{"formula": "4H-GaSe", "xc": "r²SCAN+D3(BJ)", "volume [Å³/atom]": 24.6, "experimental value": "volume = 24.41 Å³/atom (diffraction)"}
{"formula": "MoZr2C3", "sg": "P3m1", "xc": "DFT-PBEsol", "volume [Å³/atom]": 14.8}
{"formula": "tetragonal SrCu2Te2", "sg": "I4/mmm, No. 139", "xc": "BLYP", "volume [Å³/atom]": 26.7}
{"formula": "trigonal CsTiO6Cl", "sg": "P312, No. 149", "xc": "DFT (r2SCAN)", "volume [Å³/atom]": 15.4}
{"formula": "monoclinic InGaAlSb3", "sg": "Cm, No. 8", "xc": "SOGGA", "volume [Å³/atom]": 30.4}
{"formula": "TeO2", "sg": "P42/mbc", "xc": "r²SCAN+D4", "volume [Å³/atom]": 16.2, "experimental value": "TeO2 (P41212): volume = 14.66 Å³/atom (diffraction)"}
{"formula": "tetragonal ScZrTi2P2", "sg": "I4mm, No. 107", "xc": "DFT-PBEsol", "volume [Å³/atom]": 16.0}
{"formula": "SrCaO2", "sg": "I41/amd", "case": "-3% uniaxial strain along [110]", "xc": "DFT (r2SCAN)", "volume [Å³/atom]": 15.3}
{"formula": "trigonal Ge3Si2C", "sg": "P3m1, No. 156", "case": "-0.5% biaxial strain parallel to (10-10)", "xc": "hybrid DFT (HSE06)", "volume [Å³/atom]": 18.0}
{"formula": "orthorhombic ordered Hf0.5Zr0.5O2", "sg": "Cmmm, No. 65", "case": "+1% biaxial strain parallel to (100)", "xc": "PET-MAD-S 1.6 (machine-learned potential)", "volume [Å³/atom]": 12.9}
{"formula": "cubic RuPt", "sg": "Pm-3m, No. 221", "xc": "DFT (r2SCAN)", "volume [Å³/atom]": 14.7}
{"formula": "orthorhombic AgC2N3", "sg": "Pnma, No. 62", "case": "+2% biaxial strain parallel to (001)", "xc": "PET-OMat-S+D3(BJ) (machine-learned potential)", "volume [Å³/atom]": 14.9, "experimental value": "unstrained AgC2N3 (Pnma): volume = 14.53 Å³/atom (diffraction)"}